Computed values

VSBr3 (P2/c); r2SCAN+U+rVV10; calculated Eg: 0.92 eV
rhombohedral Li3CaMnN3 (R-3); r²SCAN; ρ: 3.04 g/cm^3; formation energy with respect to competing phases: -28 meV per atom; atomization energy per atom: 3.86 eV atom⁻¹
FeZrF6 (Immm); PBEsol+U+V (U and V by linear response); largest magnetic moment on any atom calculated with PBEsol+U+V: 3.48 Bohr magnetons
monoclinic HoAu3 (C2/m); GGA-PBE; modulus of rigidity (G): 27.8 GPa; Young's modulus of elasticity: 77 GPa
Sc3ZrAl2Si4 (Amm2); GGA-PBE; net magnetization: 0.00 μB/atom
Cs3As (P63/mmc); r2SCAN+rVV10; cell volume per atom: 46.8 Å³ per atom; vs experiment: Cs3As (P63cm): volume 46.77 Å³/atom (293 K, diffraction)
tetragonal TlCaAgTe2 (I-4m2); HSE; calculated Eg: 1.87 eV
monoclinic Lu2MgTiO6 (C2/m); r²SCAN; calculated Eg: 1.83 eV
CuZrNb2Se6 (P63/mcm); r2SCAN+rVV10 (remark: the magnetic order is undecided); net magnetization: 0.24 μB/atom
TlNO2 (Amm2); r2SCAN+rVV10; cell volume per atom: 16.1 Å³ per atom
trigonal KCoO2 (P3121); r2SCAN+U fit to orders, Monte Carlo; Néel temperature from energy mapping: 604 K
tetragonal BiSc2ZrO4 (P4/mmm); r²SCAN; net magnetization: 0.00 μB/atom
trigonal ZnHfF6 (P312); r²SCAN; cell volume per atom: 13.3 Å³ per atom
cubic LiMgNiH6 (F-43m); r²SCAN; ρ: 2.54 g/cm^3; formation energy with respect to competing phases: 40 meV per atom; atomization energy per atom: 2.64 eV atom⁻¹; N(EF): 0.19 per eV per atom
orthorhombic Yb2SbF7 (Cmcm); GGA-PBE; cell volume per atom: 14.9 Å³ per atom
tetragonal LaMg2Si2 (P4/mmm); r²SCAN; heat of formation: -0.53 eV atom⁻¹
monoclinic Ca3Fe4TiO12 (Cm); r²SCAN; heat of formation: -2.34 eV atom⁻¹
cubic FeCo2Be (Fm-3m); GGA-PBEsol; ρ: 7.78 g/cm^3; N(EF): 0.62 per eV per atom
orthorhombic Cs2V2HF5 (Ama2), transition: Néel; r2SCAN+U fit to orders, mean field; Néel temperature in the mean-field approximation from a fit to the energies of magnetic configurations: 453 K
tetragonal Lu2Au2Cd (P4/mbm), nonmagnetic calculation; r²SCAN; bulk modulus: 94 GPa
orthorhombic TaIrSi (Pnma); r²SCAN; ρ: 15.14 g/cm^3; formation energy with respect to competing phases: -172 meV per atom; atomization energy per atom: 7.46 eV atom⁻¹; N(EF): 0.17 per eV per atom
cubic WTc2Si (Fm-3m); rev-vdW-DF2; heat of formation: -0.25 eV atom⁻¹
cubic Na2CdTe (Fm-3m); r2SCAN+rVV10; calculated Eg: 0.24 eV
triclinic RhGe3BAs4 (P1); HSE; calculated Eg: 1.23 eV